First-principles data

r2SCAN+rVV10 gives a (010) slab of ZrOsH$_{3}$ (space group Cmcm) an electron work function of 3.57 eV.

DFT (r2SCAN) predicts that a (11-20) slab of Nb$_{5}$Si$_{3}$B (space group P6$_{3}$/mcm) has an electron work function of 4.50 eV.

DFT (r2SCAN) gives a (11-20) slab of Ti$_{3}$Se$_{4}$ (space group P6$_{3}$/m) an electron work function of 4.59 eV.

DFT-PBEsol predicts that the (211) surface of L21 InAu₂Pr has an electron work function of 3.69 eV.

DFT (r2SCAN) predicts that a (115) slab of Ta$_{2}$Nb$_{2}$Pd (space group Fmmm) has an electron work function of 4.59 eV.

DFT (r2SCAN) gives a (110) slab of MnGe (space group P2$_{1}$3) an electron work function of 4.68 eV.

DFT (r2SCAN) gives the (001) surface of Cu3Al (space group Pmmn) an electron work function of 4.76 eV.

DFT (r2SCAN) gives a (110) slab of L12 Fe$_{3}$Ga (space group Pm-3m) an electron work function of 4.13 eV.

DFT (r2SCAN) predicts that a (110) slab of face-centered cubic Pt has an electron work function of 5.47 eV. As measured, it has a work function of 5.4 eV ((110) face).

DFT (r2SCAN) predicts that a (100) slab of CaPt$_{2}$Ge$_{2}$ (space group P4/nmm) has an electron work function of 4.01 eV.

DFT (r2SCAN) predicts that a (110) slab of Mn$_{4}$FeAl$_{5}$ (space group P4/mmm) has an electron work function of 4.53 eV.

DFT (r2SCAN) predicts that a (112) slab of CaZn$_{2}$Al$_{2}$ (space group I4/mmm) has an electron work function of 3.86 eV.

r2SCAN+rVV10 gives a (40-41) slab of HfTi$_{3}$ (space group P6/mmm) an electron work function of 3.44 eV.

DFT (r2SCAN) gives a (114) slab of Mn$_{2}$Fe$_{3}$Al$_{3}$ (space group Immm) an electron work function of 4.63 eV.

DFT (r2SCAN) predicts that a (0001) slab of Y$_{3}$IrO$_{6}$ (space group R-3) has an electron work function of 4.71 eV.

DFT (r2SCAN) predicts that a (110) slab of TiVIr$_{2}$ (space group Cmcm) has an electron work function of 3.92 eV.

DFT (r2SCAN) predicts that a (001) slab of Cu$_{13}$Ge$_{2}$ (space group C2/m) has an electron work function of 4.54 eV.

DFT (r2SCAN) gives the (20-21) surface of LaIr (space group P63/mmc) an electron work function of 2.74 eV.

DFT (r2SCAN) gives a (210) slab of orthorhombic PtSi an electron work function of 5.23 eV. Measurements on PtSi (Pnma) find a work function of 4.97 eV.

DFT (r2SCAN) predicts that the (011) surface of Hf3NiC (space group Cmcm) (no spin) has an electron work function of 3.85 eV.

r2SCAN+rVV10 gives a (110) slab of Zr$_{3}$Si (space group P4$_{2}$/n) an electron work function of 3.42 eV.

DFT (r2SCAN) predicts that a (100) slab of ScTiN$_{2}$ (space group I4$_{1}$/amd) has an electron work function of 2.36 eV.

DFT (r2SCAN) gives a (10-13) slab of B82-Zr$_{2}$Al an electron work function of 3.61 eV.

DFT-PBEsol predicts that a (10-12) slab of La$_{3}$TeS$_{2}$ (space group P-3m1) has an electron work function of 2.56 eV.